Simulation summary

rhombohedral CdHg₂Zn₂S₅ [R3m] by HSE06 → calculated smallest direct gap 1.462 eV, hole mass (harmonic mean over directions) 0.337 m_e
orthorhombic aluminum tetraoxycarbide [Cmc2₁], under uniaxial strain of -2% in the [010] direction by PBEsol → calculated smallest direct gap 3.900 eV
Cu2InGaTe4 [I-42m] by r2SCANh → calculated smallest direct gap 0.847 eV [experiment: Cu2InGaTe4 (alloy, I-42d): band gap 1.27 eV (film, optical absorption)]
Ba2AuInO4 [P4/mmm] by DD-r2SCANH → calculated smallest direct gap 3.839 eV
tetragonal Mg₂CdZnO₄ [P-4m2], under 6 GPa by vdW-DF3-opt2 → calculated smallest direct gap 1.397 eV
rhombohedral cadmium selenide [R3m] by MN12-SX → calculated smallest direct gap 1.449 eV [experiment: CdSe (α, P63mc): band gap 1.74 eV (298 K)]
monoclinic Li₃AgBr₃I [Cm] by RS-DDH → calculated smallest direct gap 5.573 eV
orthorhombic Cs₂AuAs [Cmcm] by HSE06 → calculated smallest direct gap 1.547 eV
rhombohedral In₄AlPAs₄ [R3m], under uniaxial strain of -2% in the [11-20] direction by HSE06 → calculated smallest direct gap 0.869 eV, energy relative to the unstrained cell 3.111 meV/atom, uniaxial stress, positive in tension -1.872 GPa
orthorhombic AlBP₂ [Pmn2₁], under uniaxial strain of +0.8% in the [001] direction by HSE06 → calculated smallest direct gap 1.405 eV
cubic ZrRu₂Si [Fm-3m], under uniaxial strain of -1% in the [001] direction by mBJ → calculated smallest direct gap 0.308 eV
rhombohedral ScInSb₂S₆ [R3m], biaxially strained by -1.5% in the (0001) plane by GW (G₀W₀@PBEsol) → calculated smallest direct gap 1.220 eV
trigonal Mg₃Cd₃Se₅Te [P3m1], under uniaxial strain of -1.6% in the [0001] direction by HSE06 → calculated smallest direct gap 1.444 eV, energy relative to the unstrained cell 1.247 meV/atom, uniaxial stress, positive in tension -0.856 GPa
Ag2In2TeSe3 [C2] by SCAN+rVV10 → calculated smallest direct gap 0.254 eV
tetragonal Au₂InGaTe₄ [I-4], under 8 GPa by r²SCAN → calculated smallest direct gap 0.180 eV
monoclinic Zn₂HgPI₃ [Pm], cell parameters taken from Zn₂HgAsI₃ by HSE06 → calculated smallest direct gap 2.353 eV
tetragonal Cs₂SrH₄ [I4/mmm] by DD-r2SCANH → calculated smallest direct gap 5.415 eV
anti-K2NiF4-type K₄OBr₂ by DD-RSH-CAM → calculated smallest direct gap 4.221 eV
trigonal InGa₂N₃ [P3m1], under biaxial strain of +2.4% in the (0001) plane, other dimensions fixed by ωB97X → calculated smallest direct gap 6.021 eV
monoclinic Ba₂BiNbO₆ [C2/m], under uniaxial strain of +1.6% in the [001] direction by revM06 → calculated smallest direct gap 4.906 eV [experiment: Ba2BiNbO6 (double perovskite, R-3): smallest direct gap 3.24 eV (film, UV-vis transmission and reflection)]
rhombohedral InBiO₃ [R-3], under 2 GPa by r2SCANh → calculated smallest direct gap 2.869 eV
Pb3Sn3SeS5 [Cm] by r2SCANh → calculated smallest direct gap 1.318 eV
orthorhombic InGaAl₂Sb₄ [Pmm2] by B3PW91 → calculated smallest direct gap 1.499 eV
orthorhombic Fr₂K₆Te₃Se [Fmm2] by SCAN → calculated smallest direct gap 2.115 eV